First-principles data

* Sc$_{2}$Te$_{3}$ [I4$_{1}$md]: SevenNet-0 (machine-learned potential) bulk elastic modulus 10 GPa
* MgMnW2O8 [P-1], superlattice period 2 + 2: PBEsol (remark: not the ground state; doubtful) electron band mass 4.13 m0
* Mg$_{2}$Y$_{3}$Zn [P$\bar{3}$m1]: SevenNet-l3i5 (machine-learned potential) atomic volume 25.7 Å³/atom
* LaYAl$_{2}$O$_{6}$ [P4/mmm], (1,1) superlattice: HSE06 atomic volume 10.3 Å³/atom
* CaAu$_{3}$Ga [I4mm]: AM05 (remark: doubtful: it includes the strain energy of another functional's geometry) formation enthalpy -0.44 eV/atom
* AlGaTeSSe [Pc], (2,2) superlattice: HSE06 crystallographic density D$_{x}$ 3.854 g/cm3, average distance from each atom to its closest neighbor 2.378 Å, unit cell dimension a 8.112 Å, lattice parameter b 9.860 Å, lattice parameter c 7.257 Å, conventional unit-cell parameter β 95.26 deg
* LiTaO$_{2}$ [P6$_{3}$/mmc]: PBEsol elastic Debye temperature θ$_{D}$ 538.8 K
* ordered Cu$_{5}$Al$_{0.5}$In$_{0.5}$ [P$\bar{6}$2m], (1,1) superlattice: MACE-MPA-0 (machine-learned potential) G$_{VRH}$ 39.30 GPa, VRH Young's modulus 106.5 GPa, elastic stiffness c11 174.1 GPa, elastic stiffness c12 116.0 GPa, elastic stiffness c13 76.20 GPa, elastic stiffness c33 221.9 GPa
* InGaBiAs [P$\bar{4}$m2], (2,2) superlattice: PBEsol density of electronic states g(E) within roughly 0.4 eV on either side of the Fermi level 0.136 states/eV per atom, G$_{VRH}$ 20.08 GPa, VRH Young's modulus 52.80 GPa, elastic stiffness c11 76.73 GPa, elastic stiffness c12 28.40 GPa, elastic stiffness c13 37.16 GPa
* MnPtNi$_{6}$ [P4/mmm], (1,1) superlattice: r2SCAN (remark: doubtful) formation enthalpy -0.13 eV/atom
* Co$_{3}$Ru$_{3}$Al$_{5}$Ge [Cmmm], (2,2) superlattice: MACE-MPA-0 (machine-learned potential) formation enthalpy -0.58 eV/atom
* CeCuSi [P6$_{3}$/mmc]: HSE06 density of electronic states g(E) within roughly 0.4 eV on either side of the Fermi level 0.273 states/eV per atom, spin polarization around the Fermi energy 26.45 %, max. atomic spin moment m$_{s}$ 0.997 Bohr magnetons; vs experiment: ordered moment 1.25 μB (polycrystal, for Ce, 2.5 K, neutron powder diffraction)
* CoNiFeCu [Pmm2], (1,1) superlattice: EAM (force field) atomic volume 11.4 Å³/atom
* TiRu [P4/nmm]: PET-MAD-S 1.6 (machine-learned potential) formation enthalpy -0.37 eV/atom; vs experiment: TiRu (Pm-3m): formation enthalpy -0.7981 eV/atom (calorimetry)
* LaNi$_{2}$Pb [Pmma]: PET-OMat-S (machine-learned potential) formation enthalpy -0.37 eV/atom
* Ni$_{3}$GaTe$_{2}$, two-dimensional (2D) nanosheet, two monolayers in the same orientation, tellurium above tellurium: rMS-RPBEl theoretical band-gap energy 0.00 eV
* Ag2SnAsSe2S2 [P1], 1 + 1 superlattice: PET-OMAD-S (machine-learned potential) frequency of the highest optical mode at Γ in the computed cell 228.4 cm-1
* ErHCl, sheet: MS1 total magnetic moment per atom 0.92 μB per atom
* NaAgCu$_{2}$Zr$_{2}$S$_{6}$ [C2/m], (2,2) superlattice: r2SCAN average bond length from Na to its 6 closest atoms 2.949 Å, average bond length from Ag to its 6 closest atoms 2.916 Å
* Hf$_{2}$InC [R$\bar{3}$m]: rMS-RPBEl (remark: doubtful: it includes the strain energy of another functional's geometry) formation enthalpy -0.75 eV/atom
* rock-salt ScN [Fm-3m]: r2SCAN unit cell dimension a 4.510 Å, crystallographic density D$_{x}$ 4.269 g/cm3, average distance from each atom to its closest neighbor 2.255 Å, average bond length from Sc to its 6 closest atoms 2.255 Å; vs experiment: a = 4.44 Å (diffraction), density 4.21 g/cm³ (cubic, theoretical (fully dense) density)
* ordered Hf$_{0.5}$Zr$_{0.5}$RhPdAg [Pmmm], (1,1) superlattice: LDA theoretical band-gap energy 0.00 eV
* ordered Li$_{0.5}$Na$_{0.5}$NbSe$_{3}$ [Amm2]: PBEsol hole effective mass (harmonic mean over directions) 0.644 m0
* TiPtCuAu [I$\bar{4}$m2]: OFR2 total magnetic moment per atom 0.12 μB per atom
* GdAl$_{2}$ [Fd$\bar{3}$m]: MS1 total magnetic moment per atom 2.53 μB per atom; vs experiment: saturation moment per atom 2.37 μB
* Zr2SiGe3 [Amm2]: HSE06 formation enthalpy -0.34 eV/atom
* Lu2BiO2 [I4/mmm]: mBEEF (remark: doubtful) R at 589 nm 3.614 %, n(589 nm) 0.899
* CrMnP$_{2}$ [Pmn2$_{1}$]: PBEsol atomic volume 11.5 Å³/atom
* wurtzite-derived Mg$_{2}$SbN$_{3}$: HSE06 hole effective mass (harmonic mean over directions) 0.571 m0
* HfCrCu6 [P4/mmm], 1 + 1 superlattice: PBEsol+DMFT largest screened d-shell local moment in the paramagnetic phase 4.240 Bohr magnetons, maximum instantaneous local moment of a d shell 4.333 Bohr magnetons
* Cu$_{3}$In [Pm$\bar{3}$m]: SG4 density of electronic states g(E) within roughly 0.4 eV on either side of the Fermi level 0.293 states/eV per atom
* Ti$_{4}$Co [I4/m]: PBEsol atomic volume 14.8 Å³/atom